At the LAK level, Cr4AlGeC2 (space group P-6m2) shows an electronic DOS in a window of about ±0.2 eV centered on the Fermi energy of 0.752 states/eV per atom. According to PBE, Pb3Hf3Al2C2 (space group P-4m2) has a V/N of 22.4 A^3/atom. At the PBEsol level, NbWMo5 (space group Fmm2) (+1.6% [001] uniaxial strain, lateral dimensions fixed) shows an electronic DOS in a window of about ±0.2 eV centered on the Fermi energy of 0.525 states/eV per atom, a strain-induced change in total energy of 4.646 meV atom⁻¹ and a uniaxial stress (+ tensile, − compressive) of 6.597 GPa. According to r2SCAN, ordered In0.75Ga0.25Te0.875S0.125 (space group Amm2) (uniaxial [100] strain of -1%) has a calculated VBM–CBM gap of 0.18 eV. According to AM05, AuGa2 (space group P-3m1) has an electronic DOS in a window of about ±0.2 eV centered on the Fermi energy of 0.289 states/eV per atom. According to PET-OMat-S (machine-learned potential), Cd6S3SeTe2 (space group P3m1) has an elastic stiffness constant C44 of 9.13 GPa. According to LDA, ordered AlTe0.5Se0.5 (space group P63mc) has a formation energy of -0.51 eV per atom. According to LDA, TiMo (space group Cmmm) (uniaxial [010] strain of +0.5%) has a V/N of 15.1 A^3/atom. According to PBEsol, PbSnSe2 (space group R-3m) (uniaxial [11-20] strain of +1.2%) has a V/N of 27.9 A^3/atom. At the PET-OMAD-S (machine-learned potential) level, Zr2CN (space group R-3m) (+0.75% (0001) biaxial strain) shows a V/N of 12.4 A^3/atom. According to PBEsol, MnP-type iridium monosilicide has a V/N of 14.0 A^3/atom. When it is measured, the volume is 13.99 Å³/atom (diffraction). At the MACE-MPA-0 (machine-learned potential) level, Ag2PdPbO4 (space group I-4m2) shows a V/N of 14.2 A^3/atom. According to r2SCAN+rVV10, wurtzite aluminium arsenide (uniaxial [1-100] strain of +1.5%) has a strain-induced change in total energy of 1.850 meV atom⁻¹ and a uniaxial stress (+ tensile, − compressive) of 1.775 GPa. According to B3LYP, TiPb2S6 (space group P-3m1) (remark: doubtful: the step to a band edge, which was taken from another method's bands, may not hold here) has a calculated lowest direct bandgap of 1.448 eV. At the PBE level, AgSn3 (space group P-6m2) shows an orientation-averaged ρλ product of 10.01 10⁻¹⁶ Ω m², a resistivity–mean free path product in the basal plane of 8.935 10⁻¹⁶ Ω m², a c-axis resistivity scaling figure of merit (ρ_0λ) of 13.19 10⁻¹⁶ Ω m², a Poisson's ratio from the Hill-averaged bulk and shear moduli of 0.418, a polycrystalline P-wave velocity of 2.867 km/s and a transverse elastic wave velocity in the polycrystal of 1.077 km/s. According to PBE+D3(BJ), ZrSSe (space group P21/m) has a formation energy of -1.52 eV per atom. At the r2SCAN+rVV10 level, a sheet of LaOBiS2 (biaxial strain ε_∥ = +2%) shows an E_vac − E_VBM of 5.58 eV. According to PBEsol, MnFePtNi5 (space group Imma) has an electronic DOS in a window of about ±0.4 eV centered on the Fermi energy of 0.842 states/eV per atom, a spin polarisation in the vicinity of the Fermi level of -19.25 %, a largest on-site spin moment of 3.292 μB and an E − E(Amm2 ordering) of -0.825 meV atom⁻¹. According to PBEsol, MnNiTe2 (space group P-3m1) has a V/N of 19.1 A^3/atom. At the HSE06@PBE level, w-BN (space group P63mc) (+3% uniaxial strain along [0001]) shows a calculated VBM–CBM gap of 6.50 eV. When unstrained BN (hexagonal, P63/mmc) is measured, the band gap is 5.97 eV (single crystal). At the PBEsol level, InGaS3 (space group Cm) (+1.5% biaxial (010) strain at constant perpendicular cell length) shows a calculated VBM–CBM gap of 0.85 eV. Experiment gives unstrained InGaS3 (P61) a band gap of 2.73 eV (imaging spectroscopic ellipsometry). According to PBE, TaMo5N6 (space group Cm) has a density ρ of 9.992 g/cm^3, an average nearest-neighbor distance of 2.176 angstrom, a lattice parameter a of 7.579 angstrom, a lattice parameter b of 2.890 angstrom, a lattice parameter c of 11.53 angstrom and a conventional unit cell angle β of 101.4 degrees. According to PBEsol, Zn2HfSiO6 (space group P21/c) has a formation energy of -2.44 eV per atom. At the PBEsol level, titania-II (space group Pbcn) (uniaxial [001] strain of +1.6%) shows a hole conductivity effective mass (directional harmonic mean) of 1.030 m₀, a strain-induced change in total energy of 2.036 meV atom⁻¹ and a uniaxial stress (+ tensile, − compressive) of 4.237 GPa. As measured, unstrained TiO2 (anatase, I41/amd) has a hole mass of 0.8 m_e (298 K). At the PBE+D3(BJ) level, ZrWAg2S4 (space group P3m1) (under an applied pressure of 0.5 GPa) shows a (V − V_0)/V_0 of -0.606 %. At the PET-OMat-S (machine-learned potential) level, ordered AlSb0.25P0.25As0.5 (space group Pm) (-3% biaxial (001) strain at constant perpendicular cell length) shows a strain-induced change in total energy of 23.04 meV atom⁻¹ and an average in-plane stress (tensile positive) of -5.373 GPa. At the PBEsol level, Mn3AuZn2 (space group Cmmm) (+1.6% [001] uniaxial strain, lateral dimensions fixed) shows an average nearest-neighbor distance of 2.675 angstrom, a shortest Au–X distance (X in the first shell) of 2.699 angstrom and a longest Au–neighbour distance in the first coordination sphere of 2.737 angstrom. According to MACE-MPA-0 (machine-learned potential), ordered Ga0.875Al0.125As0.75Sb0.25 (space group Pm) has a B_0 of 57 GPa. At the r2SCAN level, SnSi4Ge5 (space group I-4) (+0.8% uniaxial strain along [001]) shows an average transverse strain of -0.210 %. At the PBEsol level, α-caesium perrhenate shows an ε_s of 6.6. According to PBEsol, Ce2SnPbO6 (space group R3) has a lattice parameter a of 6.179 angstrom, a lattice parameter c of 14.81 angstrom, a density ρ of 7.142 g/cm^3 and an average nearest-neighbor distance of 2.237 angstrom. At the PET-OMAD-S (machine-learned potential) level, W2Si3C5 (space group R3m) (+2% [0001] uniaxial strain, lateral dimensions fixed) shows a strain-induced change in total energy of 6.667 meV atom⁻¹ and a uniaxial stress (+ tensile, − compressive) of 9.374 GPa.